First-principles data

| Formula | Symmetry | System | experiment | Method | Remark | Atomic volume [Å^3/atom] |
|---|---|---|---|---|---|---|
| Na3BaLuSe4 | P-43m | +1.5% strain applied along the [001] axis | - | PET-MAD-S 1.6 (machine-learned potential) | - | 33.1 |
| purple gold (AuAl2) | - | at p = 1.5 GPa | AuAl2 (Fm-3m) at ambient pressure: volume 18.00 Å³/atom (diffraction) | DFT-PBE | - | 18.3 |
| molybdenum | Im-3m | - | volume 15.57 Å³/atom (diffraction) | EAM (force field) | - | 15.6 |
| Mg2Zn4Se3Te3 | P3m1 | - | - | DFT-PBE | - | 28.4 |
| Pt2GeSi | Pmma | - | - | PET-OMat-S (machine-learned potential) | - | 15.8 |
| Co2AgAl2 | R-3m | - | - | EAM (force field) | doubtful: it relaxed to a cell whose proportions differ from the given one's by over 8% | 14.5 |
| Li4Nb3Mn3Te2O16 | Cm | - | - | PET-OMat-S (machine-learned potential) | not the ground state | 12.8 |
| diindium sulfide | Pn-3m | - | - | PET-OMAD-S (machine-learned potential) | - | 36.7 |
| PdAuBi8 | C222 | -2.25% strain applied along the [010] axis | - | DFT-PBEsol | - | 28.0 |
| InScB4N6 | P3m1 | - | - | MACE-MPA-0 (machine-learned potential) | - | 8.6 |
| cobalt monoaluminide | R-3m | - | - | MACE-MPA-0 (machine-learned potential) | - | 12.2 |
| ilmenite-type sodium niobium oxide | - | - | volume 12.83 Å³/atom (diffraction) | SevenNet-0 (machine-learned potential) | - | 13.5 |
| rock-salt KBr | Fm-3m | - | volume 35.94 Å³/atom (diffraction) | MACE-MPA-0 (machine-learned potential) | - | 37.5 |
| Ta3Nb5N8 | P3m1 | +1.5% uniaxial strain along [0001] | - | DFT-r2SCAN | - | 11.0 |
| MgZn2O3 | C2/m | - | - | DFT-PBEsol | - | 9.6 |
| Hg2AsF | P-6m2 | ε_biax = -0.75% in the (0001) plane | - | PET-OMat-S (machine-learned potential) | - | 24.4 |